DFT results

[mBEEF] In4BAsP2Sb2 [Cm] (remark: doubtful: it includes the strain energy of another functional's geometry): E_mix (ref. In4BAs3Sb2 and In4BP3Sb2, both Cm) = -1.249 meV/atom
[HSE06] InTaO4 [Cmmm]: volume = 12.3 A^3/atom; vs experiment: InTaO4 (P2/c): volume = 11.98 Å³/atom (diffraction)
[HSE06] TaS (tantalum monosulfide) [P6_3/mmc]: DOS near E_F (about ±0.2 eV) = 0.468 states/eV per atom, average electron speed at the Fermi level = 7.615 10⁵ m/s
[r2SCAN] Mg2Pt [I4/mcm], on the lattice of Mg2Ni: ρλ along the c-axis = 28.17 10⁻¹⁶ Ω m²
[LDA] Mg2HfTiN4 [P2/m] (remark: doubtful): average electron effective mass = 0.37 m_0
[HSE06] AgCuHgSnTe4 [I-4]: volume = 32.0 A^3/atom
[PBEsol] Ba2Sr2In3GaAl4 [I4mm]: volume = 28.2 A^3/atom
[TM] ordered AlAs0.5Sb0.5 [P3m1], -0.5% biaxial strain in the (0001) plane: volume = 25.5 A^3/atom
[HSE06] ZnCrF6 [R-3], +1.2% uniaxial strain along [0001]: largest atomic spin magnetic moment = 1.736 Bohr magnetons, ΔE vs. the undeformed cell = 0.366 meV/atom, uniaxial stress (+ tensile, − compressive) = 0.769 GPa
[r2SCAN] ordered SrS0.25Se0.75 [Cmmm] (remark: without LO-TO splitting): maximum zone-center phonon frequency (no LO-TO splitting) = 197 cm^-1
[r2SCAN] Sc2SiGe [Amm2], +3.38% shear strain between [010] and [001]: average nearest-neighbor distance = 2.639 angstrom, smallest first-neighbour distance of germanium = 2.514 angstrom, d_max from Ge to its first coordination shell = 3.023 angstrom
[rMGGAC] Mn2FePb [F-43m] (remark: not the ground state; doubtful): DOS near E_F (about ±0.2 eV) = 0.396 states/eV per atom, average electron speed at the Fermi level = 3.906 10⁵ m/s, spin polarisation of the electronic states near the Fermi level = 9.31 %, largest atomic spin magnetic moment = 3.989 Bohr magnetons
[PET-OMAD-S (machine-learned potential)] Ta3N5 (tantalum(V) nitride) [Cmcm], +1.5% biaxial strain in the (010) plane: volume = 12.9 A^3/atom; vs experiment: unstrained Ta3N5 (Cmcm): volume = 12.82 Å³/atom (diffraction)
[SOGGA] WC-type NbN [P-6m2]: volume = 10.6 A^3/atom; vs experiment: volume = 10.44 Å³/atom (diffraction)
[rSCAN] MoPd4 [R-3m], +1.5% biaxial strain in the (0001) plane: DOS near E_F (about ±0.2 eV) = 1.285 states/eV per atom
[r2SCAN] Sc2Te2O6ClF [Pm]: static ε_r = 9.5
[LDA] Ba2Sr2Ag [P4/mmm]: DOS near E_F (about ±0.2 eV) = 1.004 states/eV per atom
[PBEsol] KGaSiS4 [I-4] (remark: doubtful): average electron effective mass = 1.36 m_0
[TM] CsTaF6 (cesium hexafluorotantalate) [Fm-3m]: formation energy from the elements = -3.24 eV atom⁻¹
[r2SCAN] In5GaAs3PSb2 [P1], -2.4% biaxial strain in the (010) plane: volume = 28.3 A^3/atom
[LDA] HfH2SeS [C2/m] (remark: doubtful: it includes the strain energy of another functional's geometry): formation energy from the elements = -0.91 eV atom⁻¹
[PBEsol] YNi2Cu4 [I4/mmm], on the lattice of YNi2Zn4: ρ(300 K) = 16.2 μΩ·cm
[AM05] MnRhPtGa [F-43m]: computed energy gap = 0.00 eV
[PBEsol] Pb5SnTe6 [C2/m]: volume = 33.1 A^3/atom
[PBEsol] AuIn4 [Ccce]: formation energy from the elements = -0.12 eV atom⁻¹
[PBEsol] MgS (magnesium sulfide) [R3m]: computed energy gap = 3.32 eV
[r2SCAN+rVV10] K2FCl [R-3m]: computed energy gap = 5.44 eV
[r2SCAN+D3(BJ)] CH2ClF (chlorofluoromethane) [P2_1], at 1 GPa (remark: without LO-TO splitting): maximum zone-center phonon frequency (no LO-TO splitting) = 3213 cm^-1
[HSE06] Rb2InLuS4 [P2/m], on the lattice of Rb2InScS4: computed direct band gap = 2.683 eV
[PET-OMAD-S (machine-learned potential)] MgSe (magnesium selenide) [Pmmn]: volume = 28.1 A^3/atom
[r2SCAN] Cs2KRbCa4Sb4 [I4mm], -1% uniaxial strain along [100]: ΔE vs. the undeformed cell = 0.429 meV/atom, uniaxial stress (+ tensile, − compressive) = -0.329 GPa
[HSEsol] HfVW2 [F-43m]: computed energy gap = 0.00 eV